Calculated properties

1. CoPd4 [#87], ferromagnetic (101) planes stacked antiferromagnetically: DFT (PBEsol) volume 14 Å³/atom
2. LaIr2Zn2 [#139]: r2SCAN+SOC density of states within about 0.2 eV of the Fermi level 0.449 states/eV per atom
3. TiSn3SSe7 [#156]: MVS hole mass (harmonic mean over directions) 0.214 m_e
4. W2VS4Te2 [#156]: HSE06+D3(BJ) theoretical band gap 0.0 eV
5. Cs2Na2HfTe4 [#21]: HSE06 hybrid DFT theoretical smallest direct gap 2.919 eV
6. MgHg2Hf3Ti3Ag3 [#35], uniaxial strain ∥ [010]: +0.5%: r2SCAN meta-GGA volume 19 Å³/atom
7. V5MnSi2 [#115], uniaxial strain ∥ [001]: -0.75%: r2SCAN meta-GGA volume 12 Å³/atom
8. karelianite (V2O3), biaxially strained by +1% in the (11-20) plane: DFT (PBEsol) net moment 0.4 μB/atom
9. V2MoO6 [#162]: BLYP+SOC net moment 0.4 μB/atom
10. Ti2VSe6 [#12]: rev-vdW-DF2 theoretical band gap 0.0 eV
11. NiAl2 [#225]: PET-OMat-S (machine-learned potential) bulk modulus 106 GPa
12. AuS2Cl [#20]: DFT-LDA (remark: doubtful: the k-points may have missed a band edge, or a crossing of bands) theoretical band gap 0.9 eV
13. CdGa3 [#65]: DFT (PBEsol) (remark: doubtful: it relaxed to a cell whose proportions differ from the given one's by over 8%) volume 19 Å³/atom
14. MgC2 [#136], +1.6% equibiaxial strain in (001), other strain components zero: DFT-LDA median energy of the optical transitions 6.386 eV, energy relative to the unstrained cell 4.946 meV/atom, mean in-plane stress, positive in tension 3.994 GPa
15. Fe3Au8 [#12]: DFT (PBEsol) energy of formation 0.1 eV/atom
16. ZrNbTi2Si4 [#47]: PET-OMat-S (machine-learned potential) volume 16 Å³/atom
17. ordered SnS0.2Se1.8 [#156]: HISS+SOC theoretical band gap 1.4 eV
18. β-InSe, P63/mmc starting geometry: PET-MAD-S 1.6+D3(BJ) (machine-learned potential) bulk modulus 29 GPa; vs experiment: InSe (3-layer polytype, R3m): bulk modulus = 24 GPa (single crystal, single-crystal X-ray diffraction under pressure)
19. CsNaHgBi [R3m]: BEEF-vdW energy of formation -0.2 eV/atom
20. BaInGaO4 [#74]: r2SCAN meta-GGA mean electron mass 0.30 m_e
21. Pd5Zn [#123]: r2SCAN meta-GGA density 11.27 g/cm³, mean distance to the nearest neighbour 2.683 Å, lattice constant a 2.809 Å, lattice constant c 11.15 Å, mean distance from the Zn site to its 12 nearest neighbours 2.672 Å
22. HSF [#19]: HSE12 theoretical band gap 3.9 eV
23. NbMo2Se4Te2 [P-6m2], -0.8% uniaxial strain along [11-20]: PBEsol+DMFT largest lasting moment of a d shell in the paramagnet 0.287 μB, largest instantaneous moment of a d shell 1.766 μB, mass enhancement of the quasiparticles 1.123
24. Sr2Al2O5 [#71]: r2SCAN meta-GGA (remark: doubtful) hole mass (harmonic mean over directions) 1.754 m_e